DFT results

Crystal	Symmetry	System	Method	Remark	Result	expt.
ordered Ba$_2$In$_{2.5}$Ga$_{0.5}$Si	#44	-	HSE06 hybrid DFT	-	density of electronic states g(E) within roughly 0.4 eV on either side of the Fermi level 0.386 states/eV per atom	-
Tl$_2$AlH$_5$	#123	-	HSE06 hybrid DFT	without LO-TO splitting	top zone-centre optical mode 1483 cm-1	-
BaAl$_2$Te$_4$	#97	-	BEEF-vdW	-	average volume per atom 37 Å^3/atom	BaAl2Te4 (P4/nbm): volume 34.77 Å³/atom (diffraction)
CaCuZn$_2$	#160	-	DFT (PBEsol)	-	density of electronic states g(E) within roughly 0.2 eV on either side of the Fermi level 0.470 states/eV per atom; average Fermi velocity 7.020 10⁵ m/s; arithmetic mean of the Voigt and Reuss shear moduli 27.58 GPa; Young's modulus (Voigt–Reuss–Hill average) 70.92 GPa; elastic stiffness c11 139.2 GPa; elastic stiffness c12 53.62 GPa	-
LaCo$_2$SbAs	#42	-	r²SCAN+rVV10	-	calculated electronic band gap 0.0 eV	-
TaRuFe$_4$	#216	-	WC	-	density of electronic states g(E) within roughly 0.2 eV on either side of the Fermi level 1.298 states/eV per atom; degree of spin polarisation around E$_F$ -23.41 %; highest spin moment of any atom 1.997 μ_B	-
ScZrAu$_6$	#123	-	PET-OMat-S (machine-learned potential)	without LO-TO splitting	top zone-centre optical mode 158 cm-1	-
ordered In$_{0.5}$Ga$_{0.25}$Al$_{0.25}$P	#6	-	HSE06 hybrid DFT	-	lattice constant a 6.958 Å; unit-cell parameter b 4.019 Å; c-axis length 6.977 Å; ρ 4.063 g/cm³; average nearest-neighbour interatomic distance 2.412 Å; lattice angle β of the conventional cell 109.4 deg	-
Fe$_2$CuAl$_3$	#123	+1.5% uniaxial deformation along [110]	WC	-	magnetic moment per atom 0.0 μ_B/atom	-
β-Mg$_2$Si	-	+2.4% uniaxial deformation along [001]	PET-OMAD-S (machine-learned potential)	-	average volume per atom 21 Å^3/atom	unstrained Mg2Si (Fm-3m): volume 21.34 Å³/atom (diffraction)
Ni$_2$Cu$_3$Al$_3$	#189	-	SevenNet-l3i5 (machine-learned potential)	-	average volume per atom 13 Å^3/atom	-
YGaV$_2$O$_8$	#82	in the unit cell of YScV$_2$O$_8$	HSE06 hybrid DFT	-	calculated lowest direct bandgap 3.251 eV	-